First-principles data

Calculations on ceria (CeO2) (space group Fm-3m) (+1.5% uniaxial strain along [001]) with r²SCAN yield a V/N of 13.5 A^3/atom. Measurements on unstrained CeO2 (Fm-3m) find a volume of 13.19 Å³/atom (295 K, diffraction). Calculations on monoclinic C3 Cd2 N6 Sr1 (space group C2/m, #12) with TASK yield a m$_h$* (harmonic average over directions) of 1.276 mₑ.